[r2SCAN, from the optical spectrum] Sc20Zr7N26 [R-3m]: intraband plasma frequency = 3.68 eV
[r2SCAN+rVV10] bismuth-V: V/N = 31 Å3/atom; vs experiment: Bi (R-3m): volume 34.99 Å³/atom (4 K, diffraction)
[r2SCAN+rVV10] Si2TeS3 [P21]: lattice thermal conductivity along the most conductive direction at room temperature (BTE, r2SCAN) = 5.04 W/m·K
[Boltzmann equation in r2SCAN] PtS (platinum(II) sulfide) [P4_2/m]: lattice thermal conductivity anisotropy ratio κ_max/κ_min at room temperature (BTE, r2SCAN) = 1.09, lattice thermal conductivity along the least conductive direction at room temperature (BTE, r2SCAN) = 30.02 W/m·K, mean relative phonon linewidth at room temperature (r2SCAN) = 0.1 %, average lattice thermal conductivity at room temperature from the Boltzmann transport equation with r2SCAN = 31.85 W/m·K
[Boltzmann equation in r2SCAN+rVV10] VS3 [P2_1/m]: wave-like tunneling fraction of the lattice thermal conductivity at room temperature from the Boltzmann transport equation with r2SCAN = 1.80 %, mean relative phonon linewidth at room temperature (dispersion-corrected r2SCAN) = 2.0 %
[Boltzmann equation in PET-MAD, on a structure that the potential relaxed and DFT didn't] ZnGa2GeN4 [Pmn2_1], temperature: 300: relative weight of the Wigner coherence term in κ_lat at room temperature (BTE with an ML interatomic potential) = 0.24 %, 4-phonon scattering normalised by total scattering for heat-transporting modes at room temperature (phonon Boltzmann equation, MLFF) = 3.9 %, mean free path above which phonons carry half of the heat at room temperature (Boltzmann transport, machine-learned potential) = 554.8 nm, 300 K lattice thermal conductivity (LTC) along a from the Peierls–Boltzmann equation using a machine-learned potential = 91.47 W/m·K, b-axis lattice thermal conductivity at room temperature (machine-learned interatomic potential, phonon BTE) = 96.78 W/m·K, lattice thermal conductivity along [001] at room temperature obtained by solving the BTE with MLIP force constants = 97.76 W/m·K
[r²SCAN] Ho8Bi3O8Te [P-3m1]: V/N = 19 Å3/atom
[r²SCAN] ScTi(BO3)2(21-1) [P2_1/c]: surface formation energy = 0.9 J/m^2
[HSE] Ba7Sr2Al6O18 [Pnnm]: theoretical VBM–CBM gap = 5.4 eV
[r2SCAN, from the optical spectrum] La4Ti2W7O27 [P321], wavelength: 633, thickness: 10: intraband plasma frequency = 2.77 eV
[r2SCAN+U+rVV10] CsNi2CoO6 [P-31m], (0001) surface, no spin: ionisation energy = 3.4 eV
[r2SCAN+rVV10] PdSeS [Pca2_1]: ΔHf = -0.3 eV per atom